PBEsol gives AuCu4Al5 [Cm] a volume of 14.4 Å³/atom. MACE-MPA-0 (machine-learned potential) predicts that NiCuZn2 [P4/mmm] has a volume of 12.6 Å³/atom. Experimentally, SiC (R3m) has a volume of 10.36 Å³/atom (diffraction). PBE predicts that 4H-carborundum has a volume of 10.5 Å³/atom. r²SCAN gives YScTa2O8 [P2] a volume of 12.2 Å³/atom. PBE predicts that LaCuSbO [P4/nmm] has a volume of 20.9 Å³/atom. In experiments on VCoSi (Pnma), the volume is 12.23 Å³/atom (293 K, diffraction). PBEsol gives orthorhombic VCoSi [Pnma, orthorhombic] a volume of 11.7 Å³/atom. In experiments on TiNiSi (Pnma), the volume is 13.19 Å³/atom (diffraction). SevenNet-l3i5 (machine-learned potential) gives TiNiSi [F-43m] a volume of 14.3 Å³/atom. In experiments on GeTe (Fm-3m), the volume is 27.27 Å³/atom (diffraction). PET-MAD-S 1.6 (machine-learned potential) gives α-germanium(II) telluride a volume of 27.8 Å³/atom.